{"formula": "HfBi2", "sg": "Pnnm", "xc": "r²SCAN+rVV10", "elongation of the Wulff polyhedron": 1.01, "Wulff shape flatness": 1, "proportion of the equilibrium particle surface occupied by the dominant facet type [%]": 21, "Wulff-shape surface energy Σγ_hkl A_hkl/ΣA_hkl [J m-2]": 0.91, "5 nm particle formation energy [eV/atom]": -0.011, "sphericity of the Wulff shape": 0.96}
{"formula": "Ca3Zn2P4", "sg": "C2/m", "xc": "r2SCAN", "elongation of the Wulff polyhedron": 1.11, "Wulff shape flatness": 1.114, "proportion of the equilibrium particle surface occupied by the dominant facet type [%]": 22, "Wulff-shape surface energy Σγ_hkl A_hkl/ΣA_hkl [J m-2]": 0.78, "5 nm particle formation energy [eV/atom]": -0.887, "sphericity of the Wulff shape": 0.92}
{"formula": "Zr2Co3Ge4", "sg": "Cmce", "xc": "r2SCAN", "site magnetic moment (max.) [μ_B]": 0.74, "saturation magnetisation μ_0M_s [T]": 0.00, "absolute value of the spin polarization at E_F [%]": 0.00, "FM stabilisation energy against the most favourable competing order [meV per magnetic atom]": -6}
{"formula": "Sr5Mn5O13", "sg": "P4/m", "xc": "r²SCAN+U", "density [g/cm³]": 5.40, "signed distance to the hull of all other phases (positive above) [meV per atom]": 4}
{"formula": "MgAs2O6", "sg": "P-31m", "xc": "HSE06", "atomic volume [Å³ per atom]": 10}
{"formula": "LiHC2O2", "sg": "P-1", "xc": "r²SCAN+rVV10", "atomic volume [Å³ per atom]": 9, "lab value": "volume 9.79 Å³/atom (120 K, diffraction)"}
{"formula": "ZnBeO2", "sg": "Pna21", "xc": "r2SCAN", "ΔE_f [eV/atom]": -2.3}
{"formula": "BiScTe3", "sg": "R3m", "case": "scheme: MBD-FI, parts: layers", "xc": "HSE06+TS (on r²SCAN+rVV10's structures)", "exfoliation energy from HSE06 with the Tkatchenko–Scheffler correction [meV/Å^2]": 25.2}
{"formula": "V6NiGa", "sg": "Pm-3", "xc": "r2SCAN", "atomic volume [Å³ per atom]": 13}
{"formula": "HgBeTe2", "sg": "I-42d", "xc": "HSE06", "calculated minimum vertical gap between the valence and conduction bands [eV]": 1.88, "calculated E_g^SOC [eV]": 1.57, "density [g/cm³]": 6.91, "signed distance to the hull of all other phases (positive above) [meV per atom]": 24}
{"formula": "B1 MgO", "case": "(100)-oriented surface", "xc": "r²SCAN+U", "E_vac − E_VBM [eV]": 5.4, "lab value": "ionisation energy 6.7 eV (rock-salt, (100) face)"}
{"formula": "Si2Te", "sg": "Pmmn", "case": "(001)-oriented surface", "xc": "r²SCAN+rVV10", "WF [eV]": 4.1}
{"formula": "SrGeSe2", "sg": "P21/c", "case": "(010) surface", "xc": "HSE06, as a correction to r²SCAN+rVV10", "HSE06 ionization potential of the most stable surface [eV]": 4.44, "EA (HSE06) [eV]": 2.26}
{"formula": "Tb3Au2In3", "sg": "P-62m", "case": "(11-21)-oriented surface", "xc": "r2SCAN", "adsorption energy of the undissociated CH4 molecule with the r²SCAN meta-GGA [eV]": -0.25}
{"formula": "Al2Te2Se", "sg": "Cc", "case": "(110)-oriented surface", "xc": "r²SCAN+rVV10", "remark": "perhaps lowered by a distortion", "surface energy per unit area [J m-2]": 0.5}
{"formula": "K2LiTa6O12(PO4)3", "sg": "P1", "xc": "HSE06", "magnetic moment [Bohr magnetons per atom]": 0.0}